| crystal | space group | case | measured | theory | result |
|---|---|---|---|---|---|
| tetragonal CsPb2Br5 | I4/mcm | - | optical gap = 3.4 eV (tetragonal layered, single crystal, UV-vis absorption) | r2SCAN, corrected for spin-orbit coupling | calculated band gap 2.9 eV |
| ZnIn2Te4 (zinc indium telluride) | I-4 | at the r2SCAN+rVV10 geometry | smallest direct gap = 1.87 eV (reflectivity) | G0W0 from HSE06 | calculated least direct gap 2.06 eV |
| spinel cadmium ferrite | - | geometry optimized at the r²SCAN+U level | CdFe2O4 (alloy, Fd-3m): smallest direct gap = 2.1 eV (film, 130 nm, optical absorption) | LAK | calculated least direct gap 1.92 eV |
| calciotantite (CaTa4O11) | - | - | - | HSE06+D3 | electronic permittivity 4.37 |